First-principles data

With HSE06, we obtain for As1 B2 P1 in R3m a calculated minimum direct energy gap of 3.74 eV.
Calculations on Sr(PF6)F in P4/nmm with r2SCAN yield a magnetic moment of 0.00 μB/atom.
With r2SCAN+rVV10, we obtain for Sr3As14 in P21/c a crystallographic density Dx of 4.92 g cm⁻³, an energy relative to competing phases of 24 meV per atom and a cohesive energy of the solid of 3.37 eV/atom.
With PBEsol, we obtain for Cl13 Li4 Na3 Zn3 in P63 a ΔEf of -1.58 eV/atom.
Calculations on Ca3 Na1 Sb1 Sn1 in Pmn21 with r2SCAN yield a ΔEf of -0.85 eV/atom.
With r2SCAN, we obtain for I1 P1 Te2 Zn4 in I-4 a magnetic moment of 0.00 μB/atom.
Calculations on YZnAsO in P4/nmm (temperature: 300) with Boltzmann equation in PET-MAD (on a structure that the potential relaxed and DFT didn't) yield an average lattice thermal conductivity at 300 K from the Boltzmann transport equation with a machine-learned potential of 4.60 W m⁻¹ K⁻¹, an orientation-averaged phonon thermal conductivity at 300 K excluding phonon-isotope scattering (BTE with MLIP force constants) of 4.60 W m⁻¹ K⁻¹, a mean ratio of phonon linewidth to phonon frequency at 300 K from the Boltzmann equation with MLIP force constants of 3.0 % and a MFP below which phonons contribute 50% of κ_lat at 300 K (ML potential, BTE) of 11.2 nm.
With r2SCAN, we obtain for hexagonal lanthanum tribromide in P63/m a V/N of 31.8 A^3/atom. As measured, it has a volume of 30.98 Å³/atom (diffraction).
With r2SCAN+rVV10, we obtain for AsSI in Pna21 a crystallographic density Dx of 4.44 g cm⁻³, an energy relative to competing phases of -15 meV per atom and a cohesive energy of the solid of 2.73 eV/atom.
With r2SCAN, we obtain for C2 Rh1 U1 in Pmmn a crystallographic density Dx of 11.94 g cm⁻³, a cohesive energy of the solid of 6.71 eV/atom and a density of states at the Fermi level of 0.523 per eV per atom.
With PET-OMAD, harmonic (on a structure that the potential relaxed and DFT didn't), we obtain for F1 Mg1 N1 Zn1 in Pmc21 (element: Zn) a lowest Γ-point optical phonon frequency from a machine-learned potential (negative if imaginary) of 85 cm-1, a MLIP highest zone-center phonon frequency without the non-analytical correction of 763 cm-1, a phonon ω_min over cell-doubling q (ML potential, < 0 if imaginary) of 39 cm-1, a wavenumber of the largest imaginary mode from a machine-learned force field (written as negative, 0 if absent) of 0 cm-1, a phonon ω_max (MLIP) of 786 cm-1 and an average vibrational frequency calculated with a machine-learned force field of 330 cm-1.
With a learned potential, at 300 K with vibrations, on a structure that the potential relaxed and DFT didn't, we obtain for Cr1 F4 Li1 in Cmmm a vibrationally corrected equilibrium volume at 300 K (machine learning interatomic potential) of 10.73 A^3/atom.
Calculations on Hg1 La2 O2 Se2 in P42/nmc with r2SCAN yield a magnetic moment of 0.00 μB/atom.
Calculations on Ca1 Li1 S4 Ta1 in Pnma with r2SCAN yield a ΔEf of -1.57 eV/atom.
Calculations on C3 O1 Zr4 in Pm-3m with r2SCAN yield a bulk resistivity at room temperature of 20.7 uOhm cm.
Calculations on Rh1 Ru1 Sb2 in Pmn21 with r2SCAN+rVV10 yield a V/N of 18.3 A^3/atom.
Calculations on Lu1 Pd1 Sn1 in P-62m with r2SCAN yield a V/N of 20.8 A^3/atom.
Calculations on Ir3Sn7 in Im-3m with r2SCAN yield a crystallographic density Dx of 11.15 g cm⁻³, an energy relative to competing phases of 23 meV per atom, a cohesive energy of the solid of 4.67 eV/atom and a density of states at the Fermi level of 0.09 per eV per atom.
Calculations on Nb3 O13 Sc1 Sn4 in P1 with r2SCAN yield a V/N of 14.5 A^3/atom.
Calculations on ordered Hf0.5Ti0.5O2 in P2/c with HSE06 yield a calculated minimum direct energy gap of 4.98 eV.
With r2SCAN+rVV10, we obtain for F3 O3 P1 Sn1 in P2/c a ΔEf of -2.41 eV/atom.
With r2SCAN, we obtain for AgBaTeF in P4/nmm a V/N of 25.1 A^3/atom.
With PBEsol, harmonic, we obtain for B1 Ir3 Sc1 in Pm-3m (element: Ir) a PBEsol rms displacement of Ir along one axis at 298 K of 0.063 Å.
With r2SCAN, we obtain for As1 Ce1 N1 Ru1 in P4/nmm a magnetic moment of 0.00 μB/atom.